Calculated properties

With r²SCAN, we obtain for InAlO3 (space group Cm) (remark: doubtful) a m$_{h}$* (harmonic average over directions) of 2.729 m_0. With SevenNet-0+D3(BJ) (machine-learned potential), we obtain for RbGa$_{3}$ (space group I$\bar{4}$m2) ((100) biaxial strain, ε = -2.4%) an E$_{strained}$ − E$_{unstrained}$ of 4.301 meV per atom and a mean in-plane stress σ$_{∥}$ (positive = tensile) of -1.182 GPa. Calculations on ordered Mo$_{0.25}$W$_{0.75}$S$_{2}$ (space group Imm2) (biaxially strained by +1.6% in the (001) plane, cell otherwise fixed) with optB88-vdW yield a computed E$_{g}$ (direct) of 1.585 eV. Experimentally, Mo0.25W0.75S2 (alloy, P63/mmc) has an optical gap of 1.9 eV (1 layer, reflectance contrast at room temperature). Calculations on Mg$_{3}$CdN$_{2}$I$_{2}$ (space group Cmm2) with GGA-PBEsol yield an atomic volume of 22.0 Å³/atom.